DFT results

WC predicts that Ti6GaN (titanium gallium nitride) in No. 148 has a DOS within ~0.2 eV of EF of 0.994 states/eV per atom.
r2SCAN+SOC gives intermetallic MgPd4Zn2Ga in No. 123 a DOS within ~0.2 eV of EF of 0.287 states/eV per atom.
DFT (PBEsol) predicts that intermetallic Li5Ag3 in No. 65 has a cell volume per atom of 15.5 Å^3/atom.
r2SCAN meta-GGA gives NiNb2O6 in C2/m a Hill shear modulus of 49.84 GPa, an E_VRH of 131.6 GPa, a highest spin moment of any atom of 1.693 Bohr magnetons, a Poisson's ratio (Voigt–Reuss–Hill average) of 0.320, a vL (polycrystal) of 6.015 km/s and a S-wave velocity of the polycrystalline material of 3.094 km/s.
r2SCAN meta-GGA gives SnSi3 (tin silicide) in No. 164 (uniaxial [0001] strain of +1.5%) a cell volume per atom of 23.7 Å^3/atom.
LDA+SOC gives Ru3Al2Si (ruthenium aluminum silicide) in No. 123 (in the Co3Al2Si lattice) a calculated Eg of 0.00 eV.
DFT (PBEsol) gives intermetallic MoPt3 in No. 123 (remark: doubtful) a ρ(300 K) of 8.8 μΩ·cm.
HSE06 hybrid DFT gives GdIr2Si2 in I4/mmm a DOS within ~0.4 eV of EF of 0.245 states/eV per atom and a highest spin moment of any atom of 7.143 Bohr magnetons.
SevenNet-l3i5 (machine-learned potential) predicts that YLuSi2O7 in No. 5 has a S-wave velocity of the polycrystalline material of 3.525 km/s and an elastic Debye temperature θD of 498.8 K.
AM05+SOC gives K2Li4BiAs (potassium lithium bismuth arsenide) in No. 25 (remark: doubtful: it includes the strain energy of another functional's geometry) a ΔEf of -0.48 eV atom⁻¹.
SCAN+rVV10 gives LiGeNO in No. 160 (remark: doubtful: the cell isn't fully relaxed) a conduction-band effective mass of 0.28 m0.
r2SCAN meta-GGA gives La2TeSeH2 in No. 187 a ρ of 6.260 g/cm^3, a ⟨dNN⟩ of 2.674 angstrom, a cell parameter a of 4.166 angstrom, a c lattice constant of 8.586 angstrom and an average La-site bond length (3 nearest neighbors) of 2.405 angstrom.
HSE06 hybrid DFT predicts that CaYAgSe3 in Cmcm has a calculated Eg of 2.12 eV.
DFT (PBEsol) gives intermetallic W2IrPt in No. 123 an elastic modulus C13 of 224.1 GPa, an elastic modulus C33 of 594.8 GPa, an elastic modulus C44 of 233.5 GPa, a Poisson's ratio (Voigt–Reuss–Hill average) of 0.261, a vL (polycrystal) of 5.403 km/s and a S-wave velocity of the polycrystalline material of 3.074 km/s.
DFT (PBEsol) predicts that Ta4Pd in I4/mmm has an elastic modulus C33 of 275.3 GPa, an elastic modulus C44 of 68.98 GPa, a Poisson's ratio (Voigt–Reuss–Hill average) of 0.386, a vL (polycrystal) of 4.207 km/s, a S-wave velocity of the polycrystalline material of 1.812 km/s and an elastic Debye temperature θD of 236.8 K.
HSE06 hybrid DFT gives TaNiSi (tantalum nickel silicide) in No. 216 (at 10 GPa) a cell volume per atom of 14.2 Å^3/atom.
r2SCAN meta-GGA gives Si2CSn in Fmm2 (+1.2% biaxial strain in the (001) plane) a cell volume per atom of 19.0 Å^3/atom.
r2SCAN meta-GGA predicts that MgZn2Te3 (magnesium zinc telluride) in No. 36 has a cell volume per atom of 30.3 Å^3/atom.
GFN1-xTB (tight binding) predicts that indium(III) nitride (InN) in No. 216 (uniaxial [111] strain of -2.4%) has a cell volume per atom of 17.2 Å^3/atom. Measurements on unstrained InN (P63mc) find a volume of 15.39 Å³/atom (diffraction).
PET-OMat-S (machine-learned potential) gives intermetallic MoPd6Al in No. 123 an elastic modulus C44 of 88.90 GPa, a Poisson's ratio (Voigt–Reuss–Hill average) of 0.307, a vL (polycrystal) of 5.042 km/s, a S-wave velocity of the polycrystalline material of 2.659 km/s and an elastic Debye temperature θD of 358.9 K.
vdW-DF2 gives VWS2Te2 in No. 156 a ΔEf of -0.44 eV atom⁻¹.
optB88-vdW predicts that cobalt phosphosulphide (CoPS) in No. 31 has a cell volume per atom of 13.8 Å^3/atom.
DFT-LDA gives Al2B3P4Sb in R3m a calculated Eg of 0.40 eV.
DFT (PBEsol) gives CuAuAl2O4 in P-6m2 (1 + 1 superlattice) a static dielectric constant of 11.4.
vdW-DF3-opt1 gives Zr2TeSe in No. 74 a cell volume per atom of 22.9 Å^3/atom.
DFT (PBEsol) predicts that Ca2PdInN (calcium palladium indium nitride) in No. 123 has a ΔEf of -0.52 eV atom⁻¹.
DFT (PBEsol) predicts that Mg4Cd2TeSe5 in P1 (-2% uniaxial strain along [001]) has a cell parameter a of 7.393 angstrom, a b of 7.470 angstrom, a c lattice constant of 7.281 angstrom, a ρ of 4.225 g/cm^3, a ⟨dNN⟩ of 2.589 angstrom and a d_min(Mg–first shell) of 2.551 angstrom.
PET-MAD-S 1.6+D3(BJ) (machine-learned potential) gives H4NI in P4/nmm a ΔEf of -0.55 eV atom⁻¹. As measured, H4NI (Fm-3m) has a formation enthalpy of -201.4 kJ/mol, or -0.3479 eV/atom (298 K).
SevenNet-l3i5 (machine-learned potential) gives Sr2YScAg2Se6 in No. 8 a cell volume per atom of 25.8 Å^3/atom.
DD-PBE0+SOC gives AlGeO3 in No. 162 a calculated Eg of 6.25 eV.
r2SCAN meta-GGA gives intermetallic NiIn2 in No. 225 ((001) in-plane biaxial strain of +2%) (remark: without LO-TO splitting) a highest optical phonon frequency at Γ of 168 1/cm.
DFT (PBEsol) gives intermetallic FeNiAl2 in No. 123 (in the FePdAl2 lattice) a softest optical mode frequency at q = 0 (negative if unstable) of 164.5 1/cm.